Calculated properties

Within r²SCAN, the (11-20) surface of Mn3WO6 (R-3) (remark: may be polar) is found to have a surface energy of 1.06 J/m2.

Within r²SCAN, Nb2Se2S (P21/m) is found to have a bulk modulus of 76 GPa.

Ag2ZnSnTe4 (I-4) was studied in r2SCAN+rVV10, where its bulk modulus equals 47 GPa.

Ba1 Cu2 O2 (I41/amd, tetragonal) was studied in r2SCAN+rVV10, where its shear modulus equals 23 GPa and its Young's modulus equals 64 GPa.

Within r²SCAN, MnCo3 (Fm-3m) is found to have a largest atomic moment of 3.36 μB, a magnetisation of 2.30 T, a size of the spin polarisation at Fermi level of 55 % and a lead of parallel spins over the best other order of 200 meV per magnetic atom. Experimentally, Co0.75Mn0.25 (alloy, Fm-3m) has an ordered moment of 0.6 μB (for Co, average moment) and a saturation moment per atom of 0.5 μB (magnetisation).

Within Boltzmann equation in r2SCAN, with Li's mass set to 23, Cu1 Li1 O1 (I4/mmm, tetragonal) (temperature: 300, mass of: Li, mass: 23.0) is found to have a mean lattice thermal conductivity at 300 K by the Boltzmann equation in r2SCAN, with one element's mass changed of 6.15 W/(m K), a lattice thermal conductivity in its best direction at 300 K by the Boltzmann equation in r2SCAN, with one element's mass changed of 6.25 W/(m K), a lattice thermal conductivity in its worst direction at 300 K by the Boltzmann equation in r2SCAN, with one element's mass changed of 6.11 W/(m K), a ratio of the best direction's lattice thermal conductivity to the worst's at 300 K by the Boltzmann equation in r2SCAN, with one element's mass changed of 1.02, a mean lattice thermal conductivity with one isotope of each element at 300 K by the Boltzmann equation in r2SCAN, with one element's mass changed of 6.27 W/(m K) and a mean width of the phonons, as a share of their frequency, at 300 K by the Boltzmann equation in r2SCAN, with one element's mass changed of 1.96 %.

Within Boltzmann equation in r2SCAN, with Bi's mass set to 88.9, low-temperature monoclinic BiPO4 (temperature: 300, mass of: Bi, mass: 88.9) is found to have a share of the lattice thermal conductivity that is tunnelling between modes at 300 K by the Boltzmann equation in r2SCAN, with one element's mass changed of 32.29 %, a share of the heat-carrying phonons' scattering that is by four-phonon collisions at 300 K by the Boltzmann equation in r2SCAN, with one element's mass changed of 11.9 %, a free path beyond which half of the heat is carried at 300 K by the Boltzmann equation in r2SCAN, with one element's mass changed of 3.6 nm, a lattice thermal conductivity along a at 300 K by the Boltzmann equation in r2SCAN, with one element's mass changed of 2.02 W/(m K), a lattice thermal conductivity along b at 300 K by the Boltzmann equation in r2SCAN, with one element's mass changed of 1.58 W/(m K) and a lattice thermal conductivity along c at 300 K by the Boltzmann equation in r2SCAN, with one element's mass changed of 1.82 W/(m K).

Within HSE06, with r2SCAN's spin-orbit correction, Be1 Cd4 S5 (I-4, tetragonal) is found to have a calculated band gap in the photodiode of 2.62 eV.

Within strained cells' levels (r2SCAN, without spin-orbit coupling), AgZnGaS3 (Cm) is found to have an electrons' deformation potential of 5.9 eV.

Nb1 O6 Sr2 Y1 (P21/c, monoclinic) was studied in r²SCAN, where its electronic permittivity by r2SCAN equals 4.23.

The (103) surface of Ca2HoZn3 (P4/mmm) was studied in r²SCAN, where its work function equals 3.29 eV.

Within r2SCAN+rVV10, the (110) surface of Li2HgBi (Fm-3m) is found to have a work function of 3.97 eV.

Within HSE06, Au2 Se4 Si1 Sr1 (C2221, orthorhombic) is found to have a calculated band gap of 1.34 eV.

TiRh2Be (Fm-3m) was studied in r²SCAN, where its bulk modulus equals 222 GPa.

Within r²SCAN, the (001) surface of YHf2N3 (I4/mmm) is found to have a surface energy of 1.41 J/m2.

F10 O2 Sn3 Sr1 (C2/m, monoclinic) was studied in r²SCAN, where its net magnetic moment equals 0.00 μB/atom.

crednerite CuMnO2 was studied in r2SCAN+U with the gap of HSE06, with independent particles, where its film's extinction coefficient k at 365 nm equals 0.58 and its film's refractive index n at 365 nm equals 2.61.

BaZnCl4 (Pnna) was studied in strained cells' levels (r2SCAN, without spin-orbit coupling), where its holes' deformation potential equals 1.0 eV.

Within r²SCAN, Hf1 Li1 Se2 (P-3m1, trigonal) is found to have a spin polarisation of the current, negative for the minority spin of 0.00 %, a lowest plasma frequency of any direction of 1.76 eV, a highest plasma frequency of any direction of 5.09 eV, a resistivity times mean free path of 17.6 10⁻¹⁶ Ω m², a resistivity times mean free path, along the best axis of 12.4 10⁻¹⁶ Ω m² and a resistivity times mean free path, along the worst axis of 101.3 10⁻¹⁶ Ω m².

Within r²SCAN, Al2SbAs (I-42d) (temperature: 300) is found to have a lattice thermal conductivity in its best direction at 300 K by the Boltzmann equation in r2SCAN of 44.94 W/(m K), a mean lattice thermal conductivity with one isotope of each element at 300 K by the Boltzmann equation in r2SCAN of 44.58 W/(m K), a share of the heat-carrying phonons' scattering that is by four-phonon collisions at 300 K by the Boltzmann equation in r2SCAN of 15.1 %, a free path beyond which half of the heat is carried at 300 K by the Boltzmann equation in r2SCAN of 391.0 nm, a lattice thermal conductivity along a at 300 K by the Boltzmann equation in r2SCAN of 44.94 W/(m K) and a lattice thermal conductivity along b at 300 K by the Boltzmann equation in r2SCAN of 44.94 W/(m K).

Within HSE06, La2GeH2 (I4/mmm) is found to have a net magnetic moment of 0.00 μB/atom.

The (10-12) surface of Y3Te2S (P-3m1) was studied in r2SCAN+rVV10, where its surface energy equals 0.57 J/m2.

Within r2SCAN+rVV10, Ag1 Al1 Hg2 S4 (I-42m, tetragonal) is found to have a shear modulus of 15 GPa and a Young's modulus of 42 GPa.

Cu2 Sn1 Th2 (Cmmm, orthorhombic) was studied in r2SCAN+rVV10, where its formation energy equals -0.40 eV/atom.

Be2 N3 P1 (Cmc21, orthorhombic) was studied in r2SCAN+rVV10, where its shear modulus equals 195 GPa and its Young's modulus equals 459 GPa.

Within r2SCAN+rVV10, As1 O5 P1 (P212121, orthorhombic) is found to have a lowest optical vibration at Γ of 51 cm⁻¹ and a highest vibration at Γ, with the longitudinal shift of 1184 cm⁻¹.

chalcopyrite CdSnP2 was studied in r2SCAN's bands fitted to HSE06's (with spin-orbit coupling), where its band gap of the bands used, in HSE06 with spin-orbit coupling equals 1.41 eV.

Na1 Sn4 Te5 (Immm, orthorhombic) was studied in r2SCAN+rVV10, where its formation energy equals -0.41 eV/atom.

N4 Sr4 Ti1 (P-1, triclinic) was studied in phonons at Γ and the response to a field (r2SCAN+rVV10), where its static permittivity, as AMSET was given it equals 17.9 and its polar phonon's effective energy equals 48 meV.

Within r2SCAN+U, the Mn1 O6 Si2 Zn1(010) surface (P21/c, monoclinic) is found to have an ionization energy of 6.26 eV.

Within r²SCAN, LuPt5 (Cmmm) is found to have a formation energy of -0.73 eV/atom.

SrSn3S4 (Pm) was studied in AMSET without the carriers' screening of phonons (r2SCAN's bands fitted to HSE06's, with spin-orbit coupling), where its share of polar phonons in the pure crystal's scattering of electrons at 600 K equals 96 %, its ratio of the best axis's peak power factor with electrons at 600 K by AMSET to the worst axis's at that doping equals 3.7, its peak power factor with electrons at 600 K by AMSET along the best axis equals 19.4 μW/(cm K²), its conductivity with 10¹⁹ electrons per cm³ at 600 K by AMSET equals 50 S/cm and its mobility with 10¹⁹ electrons per cm³ at 600 K by AMSET equals 31 cm²/(V s).